Computed values

r²SCAN run on BeZn3Te4 (P-43m), +1.5% biaxial strain in the (001) plane finished: volume = 27.4 Å³/atom
PBEsol run on hexagonal ordered Zn0.25Cd0.75S (P63mc, #186) finished: volume = 23.2 Å³/atom
rVV10 run on monoclinic La4AsPBr4 (C2/m, #12) finished: volume = 32.4 Å³/atom
r²SCAN+SOC run on rhombohedral Zn-Au compound ZnAu (R-3m, #166), superlattice with a 4 + 4 repeat finished: volume = 16.0 Å³/atom; vs observed: ZnAu (Pm-3m): volume = 15.58 Å³/atom (diffraction)
r²SCAN run on tetragonal Sr2Ca2SbBiO (I4mm, #107), uniaxial strain ∥ [001]: +1% finished: volume = 28.4 Å³/atom
r²SCAN+D3(BJ) run on Li3TlI4 (Cmmm) finished: volume = 31.0 Å³/atom
MACE-MPA-0 (machine-learned potential) run on trigonal BaCu2GeS4 (P3121, #152) finished: volume = 22.3 Å³/atom; vs observed: BaCu2GeS4 (P31): volume = 21.65 Å³/atom (diffraction)
PET-OMAD-S (machine-learned potential) run on monoclinic ordered Ba0.5Sr0.5MoO4 (Pm, #6), -0.8% equibiaxial strain in (100) finished: volume = 16.1 Å³/atom
LDA run on AgIrS2 (R3m) finished: volume = 16.5 Å³/atom
LAK run on tetragonal Mg-Sc-In compound MgSc2In (P4/mmm, #123) finished: volume = 23.2 Å³/atom
r²SCAN run on ZrRhPdAu (Pmmm), +1.6% uniaxial strain along [010] finished: volume = 16.4 Å³/atom
r²SCAN-L run on YRh2NiB (P4/mmm) finished: volume = 14.1 Å³/atom
PBEsol run on hexagonal francium lutetium telluride (FrLuTe2) (P63/mmc, #194) finished: volume = 37.3 Å³/atom
PBEsol run on trigonal Zn2Cd4SeTe5 (P3m1, #156), -1.5% equibiaxial strain in (0001) finished: volume = 30.4 Å³/atom
rVV10 run on hexagonal vanadium dioxide (P63/mmc, #194) finished: volume = 10.6 Å³/atom; vs observed: VO2 (P21/c): volume = 9.79 Å³/atom (diffraction)
EAM (force field) run on rhombohedral Ti-Pt-Al compound Ti2PtAl3 (R-3m, #166) (remark: doubtful: it relaxed to a cell whose proportions differ from the given one's by over 8%) finished: volume = 16.6 Å³/atom
EAM (force field) run on hexagonal Ti-Ag-Ni-Al compound Ti2AgNiAl2 (P-6m2, #187) finished: volume = 16.9 Å³/atom
LDA run on tetragonal Ag-Au compound Ag2Au (I4/mmm, #139), +3% equibiaxial strain in (001) finished: volume = 16.4 Å³/atom
GFN1-xTB (tight binding) run on laitakarite (Bi4Se3) finished: volume = 27.5 Å³/atom; vs observed: volume = 30.08 Å³/atom (diffraction)
PET-OMat-S (machine-learned potential) run on monoclinic Cd3Sc3Sb3SeS2 (Cm, #8) finished: volume = 31.6 Å³/atom
PET-OMat-S (machine-learned potential) run on RhRu2Al3 (P4/mmm) finished: volume = 13.5 Å³/atom
HSE06 run on cubic zirconium vanadium carbide (ZrV3C4) (Pm-3m, #221) finished: volume = 9.8 Å³/atom
BEEF-vdW run on B20 RuGe (P213), +1% uniaxial strain along [111] finished: volume = 14.8 Å³/atom
BEEF-vdW run on monoclinic Zr-V compound ZrV5 (P2/m, #10) finished: volume = 15.0 Å³/atom
PBEsol run on trigonal Sc2O2Se (P-3m1, #164) finished: volume = 14.1 Å³/atom
r²SCAN+D3(BJ) run on rhombohedral lithium copper hafnium bromide (LiCuHfBr6) (R3, #146) finished: volume = 26.8 Å³/atom
HSE06 run on L12 TiPd3 (Pm-3m, #221), -0.75% equibiaxial strain in (111) finished: volume = 14.5 Å³/atom; vs observed: unstrained TiPd3 (Pm-3m): volume = 13.94 Å³/atom (diffraction)
HSE06 run on tetragonal Ta-Cr compound Ta3Cr5 (P4/mmm, #123) finished: volume = 13.7 Å³/atom
r²SCAN+D3(BJ)-ATM run on InGa2Al2As5 (Imm2) finished: volume = 23.6 Å³/atom
PBEsol run on monoclinic calcium scandium selenide (Ca2ScSe3) (C2/m, #12) finished: volume = 22.9 Å³/atom
HSE06 run on tetragonal Ag2CdSiO4 (I-42m, #121) finished: volume = 14.3 Å³/atom
PBEsol run on hexagonal tricobalt nitride (P-6m2, #187) finished: volume = 9.2 Å³/atom